Simulation summary

TiAl2Ru3 (P4/mmm) by r²SCAN+SOC -> calculated energy gap 0.00 eV
KYO2 (R-3m) by HSE06 -> calculated energy gap 5.60 eV
cubic barium difluoride, at 4 GPa by PBE+D3(BJ) -> calculated energy gap 6.98 eV; vs experiment: BaF2 (Fm-3m) at ambient pressure: band gap = 10.5 eV
alpha-CsCl (Pm-3m), at 4.5 GPa by r²SCAN -> calculated energy gap 5.68 eV; vs experiment: CsCl (CsCl type, Pm-3m) at ambient pressure: band gap = 8.3 eV (mostly low-temperature values)
SnSiO$_4$ (I$\bar{4}$), -2.4% uniaxial strain along [001] by HSE06@PBE -> calculated energy gap 5.13 eV
B4 magnesium selenide by GW (G₀W₀@LDA) -> calculated energy gap 3.81 eV; vs experiment: MgSe (zinc blende, F-43m): band gap = 4.05 eV (300 K)
cubic zinc telluride by HSEsol -> calculated energy gap 2.12 eV; vs experiment: band gap = 2.39 eV (2 K)
CdCl2-type cadmium(II) bromide (R$\bar{3}$m), +3% uniaxial strain along [11-20] by r²SCAN+D3(BJ) -> calculated energy gap 3.31 eV; vs experiment: unstrained CdBr2 (R-3m): band gap = 4.47 eV
ZB indium(III) arsenide by HSE06 -> calculated energy gap 0.22 eV; vs experiment: band gap = 0.35 eV (zincblende, 298 K, direct)
rock-salt CaSe (Fm-3m) by r²SCAN -> calculated energy gap 2.53 eV; vs experiment: band gap = 3.85 eV (NaCl type, single crystal, 2 K, indirect, X conduction band to Γ valence band)
CdZnSeTe (P3m1) by HSEsol -> calculated energy gap 0.68 eV
HfZr$_2$NbN$_4$ (I$\bar{4}$m2) by PBEsol -> calculated energy gap 0.00 eV
TiGe (P63/mmc) by PBEsol -> calculated energy gap 0.00 eV
α-GeTe (R3m), at 1.5 GPa by PBEsol -> calculated energy gap 0.28 eV; vs experiment: GeTe (distorted rock salt, R3m) at ambient pressure: band gap = 0.6 eV
Li2O (Fm-3m), +0.75% shear strain between [001] and [110] by HSE06 -> calculated energy gap 6.64 eV; vs experiment: unstrained Li2O (Fm-3m): optical gap = 6.6 eV (optical absorption)
MgZnF$_4$ (I4$_1$md) by HSE06@PBE -> calculated energy gap 7.26 eV
periclase (magnesia) by GW (G₀W₀@PBEsol) -> calculated energy gap 7.18 eV; vs experiment: band gap = 7.8 eV (rock-salt, approximate)
MgZnTe2 (P-4m2), -4.5% biaxial strain in the (001) plane by PBEsol -> calculated energy gap 1.57 eV
SrRh$_2$Ge$_2$ (I4/mmm) by WC -> calculated energy gap 0.00 eV
2H-carborundum, +4.5% biaxial strain in the (10-10) plane by HSE06@PBE -> calculated energy gap 2.83 eV; vs experiment: unstrained SiC (2H, P63mc): band gap = 3.3 eV (indirect)
wurtzite AlN (P63mc), +1% uniaxial strain along [11-20] by mBJ -> calculated energy gap 5.26 eV; vs experiment: unstrained AlN (wurtzite, P63mc): band gap = 6.2 eV (300 K, direct)
SiSe$_2$ (silicon(IV) selenide) (P3$_2$21) by PBEsol -> calculated energy gap 1.42 eV; vs experiment: SiSe2 (phase not stated): band gap = 2.4 eV
rock-salt titanium monocarbide (Fm$\bar{3}$m), +1.6% biaxial strain in the (001) plane by r²SCAN -> calculated energy gap 0.00 eV
LiIn (Pm$\bar{3}$m) by r²SCAN -> calculated energy gap 0.00 eV
cuprite (dicopper oxide), at 16 GPa by LDA -> calculated energy gap 0.79 eV; vs experiment: Cu2O (cuprite, Pn-3m) at ambient pressure: band gap = 2.0 eV
Nb$_4$Ru$_2$CN (P$\bar{3}$m1) by PBE -> calculated energy gap 0.00 eV
cubic BAs (F-43m), at 12 GPa by revPBE -> calculated energy gap 1.12 eV; vs experiment: BAs (zincblende, F-43m) at ambient pressure: band gap = 1.82 eV
Al$_4$NAs$_3$ (I$\bar{4}$2m) by HSE06@PBE -> calculated energy gap 1.39 eV
HfSnO$_4$ (I4$_1$/amd) by PBE0@PBE -> calculated energy gap 4.93 eV
cubic calcium difluoride, +2% biaxial strain in the (111) plane, other dimensions held by HSE06@PBE -> calculated energy gap 9.24 eV; vs experiment: unstrained CaF2 (Fm-3m): band gap = 12.0 eV (approximate value)
WMoCV (P3m1) by PBE -> calculated energy gap 0.00 eV
zinc-blende GaAs (F-43m), +2.4% uniaxial strain along [110], other dimensions held by rSCAN -> calculated energy gap 0.65 eV; vs experiment: unstrained GaAs (F-43m): band gap = 1.42 eV (300 K, bulk)